DFT results

r2SCAN+D3(BJ) gives Se3Cl2 (space group P21/c) (+1.2% uniaxial strain along [100]) a calculated lowest direct band-gap energy E_dir of 1.853 eV.

HSEsol predicts that InSbSe3 (space group R3m) (+0.75% biaxial strain in the (0001) plane) has a calculated lowest direct band-gap energy E_dir of 0.880 eV. Experiment gives unstrained InSbSe3 (Pnma) a band gap of 0.92 eV (optical measurement).

TPSS gives Sr2TiSnO6 (space group P4/mmm) a calculated lowest direct band-gap energy E_dir of 3.028 eV.

HSE06@PBE predicts that CdSn2GeO4 (space group Cm) (at 1.5 GPa) has a calculated lowest direct band-gap energy E_dir of 1.353 eV.

DFT-LDA predicts that Cd2HgZnS4 (space group Cm) has a calculated lowest direct band-gap energy E_dir of 0.210 eV.

WC gives ordered Mg0.5Zn0.5O (space group R-3m) a calculated lowest direct band-gap energy E_dir of 2.672 eV. Measurements on Mg0.5Zn0.5O (alloy, P63mc) find a band gap of 4.5 eV (film).

PBE0@PBE predicts that wurtzite CdTe has a calculated lowest direct band-gap energy E_dir of 1.986 eV. As measured, CdTe (P63mc) has a band gap of 1.47 eV (film, UV-Vis absorption).

HSE06@PBE gives SrPbSn2O6 (space group I-42m) (-1.5% uniaxial strain along [110]) a calculated lowest direct band-gap energy E_dir of 3.212 eV.

GGA-PBE gives a sheet of ordered HfPtSe1.5S2.5 a calculated lowest direct band-gap energy E_dir of 1.120 eV.

DFT-LDA predicts that ScInN2 (space group P3m1) has a calculated lowest direct band-gap energy E_dir of 1.117 eV.

GFN1-xTB (tight binding) predicts that BN (space group P-6m2) (+1% uniaxial strain along [11-20], other dimensions held) has a calculated lowest direct band-gap energy E_dir of 3.933 eV. In the lab, BN (hexagonal (layered), P63/mmc) shows a smallest direct gap of 6.42 eV (film, 300 K, photocurrent excitation spectroscopy).

GGA-PBE predicts that a sheet of GeSe (remark: doubtful) has a calculated lowest direct band-gap energy E_dir of 1.021 eV.

HSE03 predicts that a sheet of Bi2Sb2SeTe5 has a calculated lowest direct band-gap energy E_dir of 1.313 eV.

DFT-LDA predicts that ordered In0.75Ga0.25Se0.75S0.25 (space group P3m1) (+0.5% biaxial strain in the (0001) plane) (remark: doubtful: the gap is so narrow that the bands may be crossed or inverted) has a calculated lowest direct band-gap energy E_dir of 0.094 eV.

r2SCAN+D4 gives InAlO3 (space group R3c) (+1% biaxial strain in the (0001) plane) a calculated lowest direct band-gap energy E_dir of 2.783 eV.

B3LYP predicts that Au5HCl4 (space group I4/mmm) (at 3 GPa) has a calculated lowest direct band-gap energy E_dir of 1.328 eV.

HSEsol predicts that ordered Cd0.5Zn0.5O (space group P3m1) (+1% biaxial strain in the (0001) plane) has a calculated lowest direct band-gap energy E_dir of 1.344 eV.

GFN1-xTB (tight binding) gives gamma-CuBr (+1.6% uniaxial strain along [110], other dimensions held) a calculated lowest direct band-gap energy E_dir of 2.162 eV. Measurements on unstrained CuBr (zinc blende, F-43m) find a band gap of 3.05 eV (298 K).

GGA-PBEsol predicts that TiRuO3 (space group R3c) (at 5 GPa) has a calculated lowest direct band-gap energy E_dir of 0.311 eV.

SCAN predicts that ordered Ga0.5Al1.5S3 (space group R3) (+1.6% biaxial strain in the (0001) plane) has a calculated lowest direct band-gap energy E_dir of 2.455 eV.

GGA-PBEsol gives BaH2 (space group Pnma) a calculated lowest direct band-gap energy E_dir of 3.147 eV.

HSE06@PBE gives ordered Cd2Sn0.5Si0.5O4 (space group C2/m) a calculated lowest direct band-gap energy E_dir of 1.810 eV.

GGA-PBEsol predicts that HfZr2O6 (space group P-3m1) has a calculated lowest direct band-gap energy E_dir of 3.691 eV.

HSE06@PBE predicts that ordered Ba0.5Ca0.5HfO3 (space group Pmm2) has a calculated lowest direct band-gap energy E_dir of 5.618 eV.

HSE06@PBE gives Au3PS3 (space group R3c) a calculated lowest direct band-gap energy E_dir of 2.648 eV.

PBE0@PBE predicts that ordered Cd0.25Zn0.75S0.25Se0.75 (space group R3m) (-1% uniaxial strain along [1-100]) has a calculated lowest direct band-gap energy E_dir of 2.788 eV.

PBE+D3 predicts that ordered In0.75Ga0.25Te (space group P3m1) (-3% biaxial strain in the (0001) plane, other dimensions held) has a calculated lowest direct band-gap energy E_dir of 0.407 eV.

DFT-LDA gives WSeTe (space group P-6m2) (on the lattice of ReSeTe) a calculated lowest direct band-gap energy E_dir of 0.484 eV.

PBE0 predicts that SnPbI4 (space group P2/m) has a calculated lowest direct band-gap energy E_dir of 3.274 eV.

PBE+U gives cubic perovskite PbTiO3 (started as Pmmm) a calculated lowest direct band-gap energy E_dir of 2.141 eV.

HSE06 hybrid DFT predicts that GeSc2Se2Te2 (space group I-4m2) has a calculated lowest direct band-gap energy E_dir of 1.230 eV.

PBE0 gives Zr3N2O3 (space group Cmcm) a calculated lowest direct band-gap energy E_dir of 5.016 eV.